| Compound | Symmetry | Case | Functional | Remark | Result | experiment |
|---|---|---|---|---|---|---|
| clinopyroxene magnesium metagermanate | - | Sc atom occupying a Mg lattice site (ScMg) (site 2 of 2), 1 out of 8 | r2SCAN+rVV10 | doubtful: it includes the strain energy of another functional's geometry | substitution energy E$_{sub}$ -0.22 eV | - |
| perovskite YbVO$_{3}$(001) surface | - | 7.8-Å-thick slab | PBEsol | - | WF 3.63 eV | - |
| ScPdGe | P31m, No. 157 | As atom occupying a Ge lattice site (AsGe) (next to 6 Pd and 3 Sc), 1 out of 9 | PBEsol | - | substitution energy E$_{sub}$ -0.11 eV | - |
| rhombohedral KNbO3 | R3m | - | PBEsol | - | calculated widest gap in the density of states around E$_{F}$ 2.171 eV; calculated HOMO-LUMO gap 2.171 eV | - |
| Sr$_{2}$P(001) surface | Fd$\bar{3}$m, No. 227 | 12.5-Å-thick slab | r2SCAN+D3(BJ) | - | WF 2.69 eV | - |
| A15 Nb3Ga | Pm-3n | - | PBEsol | - | average volume per atom 16.7 Å^3/atom | volume 17.21 Å³/atom (diffraction) |
| ZrIr$_{2}$Si | - | film with its surfaces parallel to the (001) planes, ≈10-Å-thick layer, indices in the ordered crystal's lattice basis | PBEsol | - | calculated bandgap 0.00 eV | - |
| Rb$_{2}$AgTaS$_{4}$(010) surface | Fddd, No. 70 | 6.8-Å-thick slab | PBEsol | - | VBM depth below vacuum 4.76 eV | - |
| YMn2Si | #160 | - | PBEsol+DMFT | - | calculated bandgap 0.00 eV | - |
| tetragonal RuCs2Cl2Br4 | I4/mmm, #139 | neutral V_{Cl} defect, 36-site supercell | HSE12s | - | total spin magnetic moment of the cell 9 μ_B; highest spin moment of any atom 2.319 μ_B | - |
| PuGe$_{3}$ | Pm$\bar{3}$m, No. 221 | - | PBEsol | not the ground state | average volume per atom 18.3 Å^3/atom | - |
| TiCu$_{2}$ | Fd$\bar{3}$m, No. 227 | Co atom occupying a Cu lattice site (CoCu), 1 out of 16 | LDA | - | DOS within ~0.4 eV of E$_{F}$ 1.200 states/eV per atom; spin polarization around the Fermi energy 28.51 %; total spin magnetic moment of the cell 10.15 μ_B; highest spin moment of any atom 1.103 μ_B | - |